CaLa$_2$TiO$_6$ (space group C2/m) was studied in MACE-MPA-0+D3(BJ) (machine-learned potential), where its cell volume per atom equals 13.5 Å^3/atom.
Within DFT-r2SCAN, Li$_2$SrPbP$_2$ (space group P-3m1) is found to have a cell volume per atom of 21.4 Å^3/atom.
LaFBr$_2$ (space group P6$_3$/mmc) (-0.75% [11-20] uniaxial strain) was studied in PET-MAD-S 1.6+D3(BJ) (machine-learned potential), where its cell volume per atom equals 26.5 Å^3/atom.
TaZrMn4 (space group F-43m) was studied in SevenNet-l3i5 (machine-learned potential), where its cell volume per atom equals 14.0 Å^3/atom.
HfV2Rh9 (space group P-3m1) was studied in DFT-r2SCAN, where its cell volume per atom equals 14.0 Å^3/atom.
Within r2SCAN+rVV10, AlBN2 (space group Cm) (+0.5% biaxial strain in the (010) plane) is found to have a cell volume per atom of 8.7 Å^3/atom.
Mo3SnS6Se2 (space group P3m1) was studied in rVV10, where its cell volume per atom equals 20.3 Å^3/atom.
Cs2Ge2O3 (space group R-3m) was studied in r2SCAN+rVV10, where its cell volume per atom equals 22.9 Å^3/atom.
TaNb$_2$Au$_6$Ga$_3$ (space group Cmmm) was studied in DFT-PBEsol, where its cell volume per atom equals 16.8 Å^3/atom.
Ti$_4$Mo (space group C2/m) was studied in PET-OMAD-S (machine-learned potential), where its cell volume per atom equals 16.1 Å^3/atom.
WRu3Al2 (space group P4/mmm) (+1% biaxial strain in the (100) plane) was studied in DFT-PBEsol, where its cell volume per atom equals 13.8 Å^3/atom.
Within DFT-PBEsol, VPd$_3$Au$_2$ (space group Cmmm) (remark: not the ground state) is found to have a cell volume per atom of 15.1 Å^3/atom.
Within DFT-r2SCAN, InSn$_7$ (space group I-42m) is found to have a cell volume per atom of 27.6 Å^3/atom.
Within PET-MAD-S 1.6+D3(BJ) (machine-learned potential), zincblende GaN is found to have a cell volume per atom of 11.3 Å^3/atom. As measured, GaN (P63mc) has a volume of 11.52 Å³/atom (diffraction).
orthorhombic Ga2HgPdLa (space group F222, orthorhombic) was studied in BEEF-vdW, where its cell volume per atom equals 22.0 Å^3/atom.
Within DFT-r2SCAN, BaSr3Zn2 (space group P4mm) is found to have a cell volume per atom of 38.9 Å^3/atom.
WRu$_3$ (space group P6$_3$/mmc) was studied in DFT-HSE06, where its cell volume per atom equals 13.8 Å^3/atom.
HfZrTa$_2$Si$_2$ (space group Cm) was studied in r2SCAN+SOC, where its cell volume per atom equals 17.3 Å^3/atom.
InZn (space group C2/m) was studied in mBEEF, where its cell volume per atom equals 20.4 Å^3/atom.
Within DFT-r2SCAN, TiW$_2$Ga (space group P4/mmm) is found to have a cell volume per atom of 15.5 Å^3/atom.
Within DFT-PBEsol, MoSi2-type Ti$_2$Zn is found to have a cell volume per atom of 15.7 Å^3/atom.
SiTe (space group F-43m) was studied in r2SCAN+rVV10, where its cell volume per atom equals 34.2 Å^3/atom.
LaZnAsO (space group R-3m) was studied in BLYP, where its cell volume per atom equals 20.9 Å^3/atom.
Within DFT-PBEsol, MgB2C2 (space group Pnnm) (at 20 GPa) is found to have a cell volume per atom of 8.0 Å^3/atom.
Within vdW-DF2, ZnPb3S2Se2 (space group Pmm2) is found to have a cell volume per atom of 29.9 Å^3/atom.
Sc$_3$Pd$_2$Ni (space group P4/mmm) (-1% [110] uniaxial strain) was studied in DFT-PBEsol, where its cell volume per atom equals 16.6 Å^3/atom.
Within DFT-r2SCAN, kesterite Cu$_2$ZnSnSe$_4$ (space group I-4) is found to have a cell volume per atom of 23.1 Å^3/atom. When Cu2ZnSnSe4 (I-42m) is measured, the volume is 22.93 Å³/atom (diffraction).
Within DFT-PBEsol, Mg$_4$ZnSn (space group P4/mmm) is found to have a cell volume per atom of 23.7 Å^3/atom.
SrCdAsI (space group R-3m) (+2% biaxial strain in the (0001) plane) was studied in rVV10, where its cell volume per atom equals 33.9 Å^3/atom.
InSnP (space group F-43m) was studied in PET-OMat-S (machine-learned potential), where its cell volume per atom equals 28.4 Å^3/atom.
Within DFT (LDA), Cr$_3$VCN (space group Imm2) is found to have a cell volume per atom of 9.5 Å^3/atom.
SrPbCdO$_2$ICl (space group Cm) was studied in DFT-r2SCAN, where its cell volume per atom equals 24.5 Å^3/atom.